Simulation summary

crystal	symmetry	system	experiment	method	remark	result
Cs2PdNiH6	P-3m1	-	-	DFT-r2SCAN	-	energy of formation -0.3 eV/atom
WTi4	C2/m	-	-	DFT-PBEsol	-	calculated band gap 0.0 eV
Sr2RuCuZn6	C2/m	-	-	DFT-PBEsol	-	lowest optical phonon at the zone centre (negative if imaginary) 49.75 cm⁻¹
TaCu3	P63/mmc	-	-	vdW-DF-cx	-	density of states within about 0.2 eV of the Fermi level 0.806 states/eV per atom
Mo2InGaO8	Imm2	-	-	DFT-r2SCAN	-	density of states within about 0.4 eV of the Fermi level 0.237 states/eV per atom; spin polarisation near the Fermi level 80.13 %; largest spin moment on one atom 1.233 μB
HfZrAg	I4mm	-	-	MACE-MPA-0 (machine-learned potential)	-	lowest optical phonon at the zone centre (negative if imaginary) 104.5 cm⁻¹
CO2-III	Cmce	at 0.5 GPa	CO2 (Pa-3) at ambient pressure: volume = 14.82 Å³/atom (150 K, diffraction)	r²SCAN+D3(BJ)	-	volume 13 Å³/atom
Ru2NiAgAl6	Amm2	-	-	DFT-PBEsol	-	energy of formation -0.5 eV/atom
WZrSe3Te	P-3m1	-	-	r²SCAN+rVV10	-	volume 24 Å³/atom
PbTa7O9	P4/mmm	-	-	DFT-PBEsol	-	lowest optical phonon at the zone centre (negative if imaginary) -72.58 cm⁻¹
C10Br8	P2_1/c	-	-	r²SCAN+D3(BJ)-ATM	-	energy of formation 0.1 eV/atom
CrV2NbN4	R3m	-	-	MACE-MPA-0 (machine-learned potential)	-	elastic constant C44 125.1 GPa; Poisson's ratio (Hill average) 0.337; longitudinal speed of sound in a polycrystal 7.276 km/s; transverse speed of sound in a polycrystal 3.605 km/s; elastic Debye temperature 576.3 K
Cs2Cu2ZrTe4	C222	-	-	DFT-PBEsol	-	median energy of the optical transitions 3.679 eV
Ag2YGaGeO6	C2	at 1.5 GPa	-	DFT-HSE06	-	mean electron mass 0.46 m_e
LaCoSi	P4/nmm	-	-	DFT-PBEsol	-	volume 19 Å³/atom
TaTi4S6Se4	P3m1	-	-	r²SCAN+rVV10	-	energy of formation -1.4 eV/atom
InS	P63/mmc	at 2 GPa	InS (orthorhombic, Pnnm) at ambient pressure: smallest direct gap = 2.58 eV (single crystal, 10 K, optical absorption)	DFT (LDA)	-	calculated smallest direct gap 0.658 eV
BaSrW2O8	I-4	-	-	DFT-r2SCAN	-	volume 16 Å³/atom
Mg2HfPb	P4/mmm	-	-	SCAN+rVV10	-	volume 21 Å³/atom
TaPtSi	Cmcm	-	TaPtSi (Pnma): Debye temperature = 318 K (polycrystal, calorimetric, low-temperature specific heat)	DFT-PBEsol	-	transverse speed of sound in a polycrystal 2.530 km/s; elastic Debye temperature 341.8 K
TiPt2S4Te2	C2/m	-	-	HSE06+D3(BJ)	doubtful: it includes the strain energy of another functional's geometry	energy of formation -0.6 eV/atom
Hf4ZrMn5	P4/mmm	no spin	-	WC	-	density of states within about 0.4 eV of the Fermi level 1.475 states/eV per atom
Sr2CaPBi	P4/mmm	at 6 GPa	-	r²SCAN+D4	-	calculated band gap 0.5 eV
Pb3Ge5Se2Te6	Cm	[100] axis strained uniaxially by -0.5%	-	DFT-PBEsol	-	volume 28 Å³/atom
SbAlF6	R-3	-	-	RPA@r²SCAN	-	energy of formation -3.0 eV/atom
MgZnC2N4	R-3m	-	-	PET-OMat-S (machine-learned potential)	-	energy of formation -0.4 eV/atom
Pt2SbN3	P2_1	-	-	DFT-HSE06	doubtful	calculated band gap 0.3 eV
Ru5Co2Ni	R-3m	-	-	SCAN+rVV10	-	net moment 0.9 μB/atom
Al2Se3S2	Cm	-	-	DFT-r2SCAN	-	calculated smallest direct gap 2.348 eV
SrCa2As2	P-3m1	-	-	DFT-PBEsol	-	volume 30 Å³/atom
Sc2TiIn	P4/mmm	using the Sc2ZrIn cell parameters	-	DFT-r2SCAN	-	mean distance to the nearest neighbour 3.125 Å; mean distance from the Ti site to its 12 nearest neighbours 3.186 Å
Sr2CuGaO3S	P4/nmm	shear strain of +1.8% between the [001] and [110] directions	unstrained Sr2CuGaO3S (P4/nmm): band gap = 2.43 eV (powder, diffuse reflectance)	r²SCANh	-	calculated band gap 1.9 eV